Nb3Mo4 in C2/m, No. 12, (001) slab, 14.2 Å slab by PBE+rVV10L → calculated Eg 0.00 eV
Ni3Sn3Bi in Cm, No. 8, (010) slab, 8.2 Å slab by r2SCAN+rVV10 → calculated Eg 0.00 eV
ordered Al0.75Ga0.25P in P-43m, No. 215 by PBE0@PBE → calculated Eg 2.96 eV
calcite-type ZnCO3 by PBE → calculated Eg 3.56 eV
zinc-blende GaSb, (110) slab, 8.8 Å slab by PW91 → calculated Eg 0.58 eV [expt.: bulk GaSb (F-43m): band gap 0.73 eV (298 K)]
CuAl2-type CrSb2, (101) slab, 8.6 Å slab by r2SCAN → calculated Eg 0.00 eV [expt.: bulk CrSb2 (Pnnm): band gap 0.1 eV (single crystal, activated resistivity)]
ordered CdSe0.375S0.125Te0.5 in P3m1, No. 156 by PBEsol+D3 (remark: doubtful: the gap is so narrow that the bands may be crossed or inverted) → calculated Eg 0.08 eV
Cr3Mo3Si2 in R32, No. 155 by r2SCAN → calculated Eg 0.00 eV